Simulation summary

Task: estimate the DFT-PBEsol result for the (11-20) surface of ordered Cd₀.₅Zn₀.₅O (space group R3m) (6.7 Å film).
Answer: surface energy per unit area 0.75 J/m^2

Q: What does HSE06@PBE give for a sheet of alpha-GeSe (space group Pnma) (2 layers)?
A: The calculated smallest direct gap is 1.480 eV.
When GeSe (Pnma) is measured, the smallest direct gap is 1.52 eV (nanostructure, 4 layers, diffuse reflectance).

Q: What does DFT (LDA) give for neutral Sᵢ in BiS₃Sb₃Te₃ (space group Cm) (30-atom cell)?
A: The calculated largest gap near EF is 0.330 eV and the calculated occupied-unoccupied gap is 0.330 eV.

Task: estimate the MACE-MPA-0 (machine-learned potential) result for the (100) surface of SiGeO4 (space group P21) (4.4 Å film).
Answer: surface energy per unit area 0.46 J/m^2